DFT results

Within DFT (r2SCAN), AuBaO4 (P-1, triclinic) (at the lattice parameters of BaCuO4) is found to have a lowest optical phonon at the zone centre (negative if imaginary) of 70.76 cm⁻¹.

Within MACE-MPA-0 (machine-learned potential), Na4GaI5 (I4/m) is found to have a lowest optical phonon at the zone centre (negative if imaginary) of 36.34 cm⁻¹.

LiNa2SbS4 (P-42m, tetragonal) was studied in DFT-PBEsol, where its theoretical smallest direct gap equals 2.817 eV.

As2O2Se (I4/mmm, tetragonal) was studied in DFT (r2SCAN), where its theoretical band gap equals 0.00 eV.

Within DFT-PBEsol, VCuO3 (Cmcm, orthorhombic) is found to have a volume of 13.7 Å³/atom.

Within PET-OMAD-S (machine-learned potential), Ru2WNbTa2 (Cmmm, orthorhombic) ([001] axis strained uniaxially by +3%) is found to have a lowest optical phonon at the zone centre (negative if imaginary) of 102.0 cm⁻¹.

BeMg2BN3 (P63/mmc, hexagonal) was studied in SevenNet-0 (machine-learned potential), where its shear modulus (Hill average) equals 44.03 GPa, its Young's modulus (Hill average) equals 117.7 GPa, its elastic constant C11 equals 178.7 GPa, its elastic constant C12 equals 97.39 GPa, its elastic constant C13 equals 66.77 GPa and its elastic constant C33 equals 271.2 GPa.

ordered Mg0.5Zn0.5PbSe2 (P-42m, tetragonal) was studied in DFT (LDA), where its lowest optical phonon at the zone centre (negative if imaginary) equals 25.00 cm⁻¹.

Within hybrid DFT (HSE06), A15 Cr3Si ((110) biaxial strain, ε_∥ = -3.6%, ε_⊥ = 0) is found to have a lowest optical phonon at the zone centre (negative if imaginary) of 240.8 cm⁻¹.

Within DFT-PBEsol, Al2InPAs2 (Imm2, orthorhombic) (at a pressure of 0.5 GPa) (remark: without LO-TO splitting) is found to have a highest zone-center phonon of 429 cm-1.

Within HSE06+D3(BJ), wurtzite BeS (P63mc, hexagonal) is found to have a theoretical smallest direct gap of 6.273 eV.

Ir3V2 (I4/mmm, tetragonal) was studied in DFT (LDA), where its volume equals 13.7 Å³/atom.

Within r2SCAN+rVV10, Mg4ZnS2Te3 (R3m) is found to have a theoretical band gap of 1.89 eV.

Within DFT (r2SCAN), AgIO3 (R3m, rhombohedral) is found to have a lowest optical phonon at the zone centre (negative if imaginary) of -73.70 cm⁻¹, a mean electronic relative permittivity of 4.065, a long-wavelength refractive index (mean over directions) of 2.016 and a birefringence (extraordinary less ordinary index) of -0.162.

Within DFT (LDA), NiRhMg4 (P4/mmm, tetragonal) is found to have a volume of 16.0 Å³/atom.

Al3Ga3P2Sb4 (P3m1, trigonal) was studied in PET-MAD-S 1.6 (machine-learned potential), where its elastic constant C44 equals 27.60 GPa, its Poisson's ratio (Hill average) equals 0.261, its Vickers hardness (empirical estimate) equals 4.945 GPa, its longitudinal speed of sound in a polycrystal equals 4.774 km/s, its transverse speed of sound in a polycrystal equals 2.716 km/s and its elastic Debye temperature equals 302.8 K.

MnP-type WP (Pnma) (-1% biaxial strain in the (010) plane) was studied in DFT-PBEsol, where its volume equals 14.1 Å³/atom. As measured, unstrained WP (Pnma) has a volume of 14.39 Å³/atom (diffraction).

InCa2KBr6 (R3, rhombohedral) was studied in DFT-PBEsol, where its hole mass (harmonic mean over directions) equals 4.275 m_e.

HSbS2 (C2/m, monoclinic) (+0.8% biaxial strain parallel to (010)) was studied in PBEsol+D3(BJ), where its volume equals 18.9 Å³/atom.

Within PET-OMat-S (machine-learned potential), Rh5Mg (R32, rhombohedral) (-2.4% biaxial strain parallel to (0001)) (remark: without LO-TO splitting) is found to have a highest zone-center phonon of 336 cm-1.

Within MVS, GaZn2CuTe4 (I-42m, tetragonal) (+1.6% biaxial strain parallel to (100)) is found to have a theoretical band gap of 1.79 eV.

Within r2SCAN+SOC, ordered HgSi0.25Ge0.75Te (P3m1, trigonal) (-2.25% biaxial strain parallel to (0001)) is found to have a volume of 26.9 Å³/atom.

Within DFT (r2SCAN), Sn2C3 (I-4m2, tetragonal) is found to have a density of 6.511 g/cm³, a mean distance to the nearest neighbour of 2.066 Å, a lattice constant a of 3.376 Å, a lattice constant c of 24.48 Å and a mean distance from the Sn site to its 4 nearest neighbours of 2.141 Å.

Within DD-RSH-CAM, ordered ZnS0.5Se0.25Te0.25 (Pm, monoclinic) (+1.6% [100] uniaxial strain, lateral dimensions fixed) is found to have a theoretical smallest direct gap of 2.291 eV.

CsNa5H4F2 (Cmmm) was studied in DFT (r2SCAN) (remark: doubtful: the cell and its end members may not have kept one structure), where its energy of mixing from Cs3H2F and Na3H2F in the I4/mmm structure equals 135.3 meV/atom.

Ga2PdLaSi (I4mm, tetragonal) was studied in TM, where its volume equals 18.9 Å³/atom.

Mn2GeS4 (I-42m, tetragonal) was studied in TASK, where its theoretical band gap equals 2.23 eV.

Within EAM (force field), NiPt2Co (P2/m, monoclinic) (+2.4% biaxial strain parallel to (001)) is found to have an energy relative to the unstrained cell of 14.94 meV/atom and a mean in-plane stress, positive in tension of 7.553 GPa.

Within DFT (r2SCAN), HgZn2STe2 (I-4m2) is found to have a volume of 27.4 Å³/atom.

Within r2SCAN+D3(BJ), H2Hg2O3 (P-3m1) is found to have a volume of 11.8 Å³/atom.

Within DFT (r2SCAN), CNb2 (P-3m1, trigonal) is found to have a volume of 14.1 Å³/atom.

Within HSE06+BSE, AsCl2Br (P1, triclinic) (at a pressure of 2 GPa) is found to have a binding energy of the lowest direct exciton of 0.560 eV and an energy of the lowest bright exciton of 2.553 eV.